{"formula": "SrYScTe4", "sg": "No. 10", "case": "biaxially strained by +2.4% in the (001) plane", "xc": "r2SCAN", "wavenumber of the lowest-lying optical phonon at the Brillouin zone centre (negative if imaginary) [1/cm]": 48.91}
{"formula": "Ta4AlW5", "sg": "No. 123", "case": "biaxially strained by +1% in the (001) plane", "xc": "SevenNet-0 (machine-learned potential)", "volume [Å³/atom]": 16.9}
{"formula": "K2Na2MgZn3P4", "sg": "No. 42", "case": "+1% uniaxial strain parallel to [100]", "xc": "DD-RSH-CAM", "computed lowest direct bandgap [eV]": 1.818}
{"formula": "TaRhNi2", "sg": "No. 139", "xc": "PBEsol", "remark": "doubtful: the average over energy may be far from the value at the Fermi level itself, and can even change the other way", "D(E) averaged from about 0.2 eV below to about 0.2 eV above E_F [states/eV per atom]": 0.753}
{"formula": "YRhAuCd", "sg": "Pmmm", "xc": "PBEsol", "volume [Å³/atom]": 18.8}
{"formula": "Rb2NaZnF6", "sg": "No. 225", "xc": "r2SCAN+SOC", "volume [Å³/atom]": 14.9}
{"formula": "L12 Ni3Co", "case": "biaxially strained by +0.8% in the (001) plane", "xc": "MEAM (force field)", "wavenumber of the lowest-lying optical phonon at the Brillouin zone centre (negative if imaginary) [1/cm]": 215.2}
{"formula": "D022 VAl3", "case": "biaxially strained by +0.5% in the (110) plane", "xc": "PBEsol", "remark": "without LO-TO splitting", "highest phonon wavenumber at q = 0 (without LO–TO splitting) [1/cm]": 394}
{"formula": "TiMo4AlC2", "sg": "No. 187", "case": "in the unit cell of TiNb4AlC2", "xc": "PBEsol", "D(E) averaged from about 0.2 eV below to about 0.2 eV above E_F [states/eV per atom]": 0.730}
{"formula": "ZrTaAlC", "sg": "No. 186", "xc": "r2SCAN", "ab-plane electron-phonon resistivity at room temperature [μΩ cm]": 17.25, "ρ_ph(300 K) along c [μΩ cm]": 21.29, "electron-phonon coupling constant λ": 0.279, "mean free path l_e of conduction electrons at room temperature [nm]": 10.36}
{"formula": "rock-salt TiC", "sg": "Fm-3m", "case": "-0.75% uniaxial strain along [001]", "xc": "r2SCAN", "computed band gap [eV]": 0.00}
{"formula": "As", "sg": "No. 164", "experiment": "As (R-3m): volume 21.33 Å³/atom (78 K, diffraction)", "xc": "r2SCAN+D3(BJ)", "volume [Å³/atom]": 24.9}
{"formula": "Bi2As3P3S12", "sg": "No. 6", "xc": "LDA", "remark": "doubtful: it includes the strain energy of another functional's geometry", "E_f [eV/atom]": -0.23}
{"formula": "Ag2InO4", "sg": "No. 88", "xc": "r2SCAN", "unit-cell parameter a [Å]": 5.778, "lattice parameter c [Å]": 10.05, "density ρ [g/cm3]": 7.808, "mean nearest-neighbour distance [Å]": 2.086, "mean separation ⟨d⟩ between indium and its 8 closest neighbors [Å]": 2.334}
{"formula": "Y2ZrP3", "sg": "No. 139", "case": "biaxially strained by -0.5% in the (001) plane", "xc": "PBEsol", "D(E) averaged from about 0.2 eV below to about 0.2 eV above E_F [states/eV per atom]": 0.259, "ΔE vs. the undeformed cell [meV atom⁻¹]": 0.964, "half-trace of the in-plane stress tensor (compression negative) [GPa]": -1.490}
{"formula": "BaAu3Ga", "sg": "No. 107", "xc": "PBEsol", "volume [Å³/atom]": 22.7}